DFT results

Formula; Space group; System; Theory; Remark; Result; measured
beta-Li3TaO4; -; -; r²SCAN+rVV10; -; net magnetic moment 0.00 μB/atom; -
SrHfS2; P63/mmc, hexagonal; -; HSE; -; calculated least direct gap 0.74 eV; -
Si: silicon with 1 B and 3 O added, and 1 Si removed, in charge state −1, structure 1e2c5b; -; -; our DFT code (PBEsol); -; energy from the start 0.19 eV; -
Ir5Ga (0001) surface; P63/mcm, hexagonal; -; r²SCAN; -; surface energy 2.10 J/m2; -
CaH2S2; P-3m1; -; r²SCAN; -; density 1.79 g/cm³; -
LiPtInPb; F-43m; (111) surface; r²SCAN+rVV10; -; surface energy 0.54 J/m2; -
ZrRh2Te; P4/nmm; -; GGA-PBE; -; "density 8.15 g/cm³; energy above competing phases 244 meV/atom; cohesive energy 5.50 eV/atom; states at Fermi level 0.88 per eV per atom"; -
La2Rh3Bi (10-11) surface; R-3m, rhombohedral; different surface termination; r²SCAN+rVV10; -; surface energy 1.21 J/m2; -
ThNi2Al3; P6/mmm, hexagonal; -; r²SCAN; -; "density 7.28 g/cm³; energy above competing phases -39 meV/atom; cohesive energy 5.00 eV/atom; states at Fermi level 0.41 per eV per atom"; -
CuGeI3; P-3m1; interstitial H; r²SCAN+rVV10, against HSE06's band edges; -; "defect's donor level, below the conduction-band bottom 1.66 eV; interstitial hydrogen's acceptor level above the valence-band top 1.20 eV; defect's deepest level, from the nearer band edge 1.13 eV"; -
Hf2IrPt4Au (0001) surface; P-62m, hexagonal; -; r²SCAN; -; surface energy 1.74 J/m2; -
SrPt (010) surface; Cmcm, orthorhombic; -; r²SCAN+rVV10; -; surface energy 0.67 J/m2; -
Na2MoO4; I-42d, tetragonal; -; DD-r²SCANH with spin-orbit coupling; -; excess of the least direct gap over the band gap by DD-r2SCANH 0.00 eV; -
Rb3GaAs2; Ibam, orthorhombic; -; r²SCAN; -; volume 34.8 Å³/atom; -
W strained −1% glide, +1% normal; -; -; VASP (PBE) with frozen cores; counted from the easy core; energy of the hard core 145 meV per b; -
Rb2Li2SiO4; P-1, triclinic; -; r²SCAN; -; "density 3.19 g/cm³; energy above competing phases 47 meV/atom; cohesive energy 4.64 eV/atom"; -
CsPt2P2 (101) surface; I4/mmm, tetragonal; -; GGA-PBE; perhaps lowered by a distortion; surface energy 0.13 J/m2; -
PtTi2Te4; C2/m; -; r²SCAN+rVV10; -; net magnetic moment 0.00 μB/atom; -
ThUSi (001) surface; P4/nmm, tetragonal; -; r²SCAN; -; surface energy 1.02 J/m2; -
Pt overlayer separated from the (110) face of GaAs by 3 silicon planes; -; -; our DFT code (r²SCAN); -; electron barrier 0.730 eV; -
LiScRu4Sb2; R-3m, rhombohedral; -; r²SCAN; -; formation energy -0.38 eV/atom; -
3R-AgInO2; -; -; r²SCAN+rVV10; -; volume 14.6 Å³/atom; volume = 14.63 Å³/atom (diffraction)
4H-SiC crystal grown in hydrogen (10^−1 bar, 1900 °C, anion share 1) with Al incorporated at 10^20 cm⁻³; -; -; our DFT code (r²SCAN); hydrogen from H2 or its compound with the anion, whichever gives it the lower chemical potential; "log10 of the holes per cm³ 19.40; acceptor level 0.160 eV; log10 of the compensating charge per cm³ 15.04; supersaturation -0.369 eV"; -
GaHf11N12; P-6m2, hexagonal; -; r²SCAN; -; "density 12.69 g/cm³; energy above competing phases 59 meV/atom; cohesive energy 7.20 eV/atom; states at Fermi level 0.13 per eV per atom"; -
zeolitic SiO2 (framework code ATS, P = 1 bar, T = 355 K); -; 10% SF6, balance N2, regeneration at 0.02 bar; VASP (PBE-D3); -; share released 32.7 %; -
BaOs2B2; I4/mmm, tetragonal; -; r²SCAN; -; calculated band gap 0.00 eV; -
CsLiBr2; P4/nmm, tetragonal; -; r²SCAN+rVV10; -; "density 3.85 g/cm³; energy above competing phases 1 meV/atom; cohesive energy 3.24 eV/atom"; -
AcN (100) surface; Fm-3m, cubic; -; r²SCAN+rVV10; -; surface energy 0.68 J/m2; -
dimethyldimethoxygermane at a process temperature of 450 °C; -; -; B3LYP-D3(BJ) saddle energies with OrbMol vibrations in transition-state theory and a hole-coating simulation; -; "log10 of the exposure that coats the hole, in Pa·s 5.22; log10 of the slower surface's coated share -1.39"; -
Zn point defect in the AlN host; -; -; VASP (PBE+U); -; "level above the valence edge 0.9442 eV; barrier to hole capture 0.105 eV"; -
ScSb2O4Cl; P4/mmm, tetragonal; -; r²SCAN; -; net magnetic moment 0.00 μB/atom; -
CdSe-on-InAs stack (InAs strain −0.65%, cation-first sequence); -; -; VASP (PBE); positive if it keeps its carrier in the second material; "valence band offset 0.920 eV; conduction band offset -0.0405 eV"; -